Calculations on CuCo2AlO4 (C2/m) (at a pressure of 12 GPa) with DFT (PBE) yield a volume of 10 Å³/atom. With MACE-MPA-0 (machine-learned potential), we obtain for tantalum phosphide (TaP) (P-6m2) a volume of 15 Å³/atom. Experiment gives unstrained Cr2O3 (R-3c) a volume of 9.62 Å³/atom (diffraction). Calculations on corundum-type chromium(III) oxide ((10-10)-plane biaxial strain: -2%) with MACE-MPA-0 (machine-learned potential) yield a volume of 10 Å³/atom. Calculations on LiYHfZrO6 (I-4) with DFT (PBE) yield a volume of 13 Å³/atom.